Computed values

DFT (LDA) run on CaMgO4 (space group P21/c, No. 14), (001)-oriented surface, slab thickness = 7.7 Å finished: calculated band-gap energy = 2.95 eV
HSE06@PBE run on silver selenide (space group Cmcm, No. 63) finished: calculated band-gap energy = 1.25 eV; vs experiment: Ag2Se (P212121): band gap 0.2 eV (polycrystal)
DFT (LDA) run on HgZnS2 (space group P3m1), (11-20) surface, 5.9 Å film finished: calculated band-gap energy = 2.10 eV
HSE06@PBE run on SiGeN2O (space group P21, No. 4), (100)-oriented surface, slab thickness = 19.1 Å finished: calculated band-gap energy = 4.75 eV
HSE06@PBE run on 2H-aluminum nitride, (10-10)-oriented surface, slab thickness = 16.2 Å finished: calculated band-gap energy = 4.04 eV; vs experiment: bulk AlN (wurtzite, P63mc): band gap 6.28 eV (300 K)
PBE0@PBE run on indium arsenide, thin (110)-oriented layer, slab thickness of about 11 Å finished: calculated band-gap energy = 1.77 eV
DFT-HSE06 run on MnTe2 (space group Pa-3) finished: calculated band-gap energy = 0.00 eV
DFT-PBE run on Ga2AlAsSb2 (space group Imm2, No. 44), (010)-oriented surface, slab thickness = 8.5 Å finished: calculated band-gap energy = 0.65 eV
B3LYP run on Al4As3Sb (space group Amm2) finished: calculated band-gap energy = 2.04 eV
DFT-PBE run on rhombohedral germanium telluride, (11-20)-oriented surface, slab thickness = 8.5 Å finished: calculated band-gap energy = 0.64 eV; vs experiment: bulk GeTe (R3m): optical gap 0.5 eV
DFT-PBE run on Sr2Pt2Cd (space group Immm), (100) surface, 9.1 Å film finished: calculated band-gap energy = 0.00 eV
DFT-HSE06 run on ZrSnS4 (space group Imma, No. 74) finished: calculated band-gap energy = 1.18 eV
rev-vdW-DF2 run on orthorhombic germanium selenide, nanosheet, 1-layer slab finished: calculated band-gap energy = 1.13 eV; vs experiment: GeSe (Pnma): band gap 1.26 eV (nanostructure, 4 layers, diffuse reflectance)
DFT-r2SCAN run on PtPd3Ni2Si3 (space group Amm2, No. 38), (010)-oriented surface, slab thickness = 5.3 Å finished: calculated band-gap energy = 0.00 eV
DFT-HSE06 run on Cd3S2Se (space group P3m1, No. 156), (11-20)-oriented surface, slab thickness = 4.3 Å finished: calculated band-gap energy = 2.97 eV
SCAN run on TaMo4 (space group R-3m, No. 166), (0001)-oriented surface, slab thickness = 4.6 Å finished: calculated band-gap energy = 0.00 eV